Computed values

Within HSE06@PBE, Na2CaOF2 (P4/mmm, tetragonal) ([001] axis strained by +1%, remaining dimensions unchanged) is found to have a theoretical VBM–CBM gap of 3.78 eV.
Within DFT-PBE, NaLiClBr (R3m, rhombohedral) (remark: without LO-TO splitting) is found to have a maximum zone-center phonon frequency (no LO-TO splitting) of 289 cm^-1.
NbP (niobium phosphide) (I4_1md, tetragonal) (under biaxial strain of -2.4% in the (100) plane) was studied in revTPSS, where its theoretical VBM–CBM gap equals 0.00 eV. Experimentally, unstrained NbP (I41md) has a band gap of 0 eV (a metal, no gap).
Within MACE-MPA-0 (machine-learned potential), zinc-blende GaSb (F-43m) (+3% uniaxial strain along [111]) is found to have a strain-induced change in total energy of 7.085 meV per atom and an applied uniaxial stress (σ > 0 for tension) of 2.529 GPa.